Computed values

| compound | space group | system | theory | remark | result | expt. |
|---|---|---|---|---|---|---|
| Co4 Si4 Ti1 V3 | Pm | - | DFT-LDA | - | electronic DOS in a window of about ±0.4 eV centered on the Fermi energy 0.767 states/eV per atom | - |
| B2 HfPt | Pm-3m | - | r2SCAN+rVV10 | - | cell volume per atom 18.0 A^3/atom | volume 16.85 Å³/atom (diffraction) |
| Cs1 I6 Rb1 Sn1 | I-4m2 | - | DFT (PBEsol) | - | cell volume per atom 42.3 A^3/atom | - |
| nickel diselenide | Pa-3 | - | DFT (PBEsol) | - | cell volume per atom 16.5 A^3/atom | volume 17.65 Å³/atom (diffraction) |
| Cu5 Mo1 | R-3c | - | WC | - | electronic DOS in a window of about ±0.4 eV centered on the Fermi energy 0.790 states/eV per atom | - |
| perovskite lutetium chromite | - | - | DFT (PBE) | not the ground state | frequency of the lowest Γ-point optical mode (negative values denote imaginary frequencies) 67.69 cm-1 | - |
| zirconium orthosilicate | F-43m | - | LAK | without LO-TO splitting | top zone-centre optical mode 1074 cm-1 | ZrSiO4 (zircon, tetragonal, I41/amd): highest zone-centre phonon 1008 cm⁻¹ (Raman spectroscopy) |
| Ba1 Bi1 Cd1 F1 | P4/nmm | +2% [001] uniaxial strain | DFT (PBE) | - | a-axis lattice constant 4.685 Å; c-axis lattice parameter 10.18 Å; mass density 7.104 g/cm³; mean nearest-neighbour (NN) spacing 2.881 Å; shortest Cd–X distance (X in the first shell) 3.037 Å; longest center-to-vertex distance in the Cd coordination polyhedron 3.313 Å | - |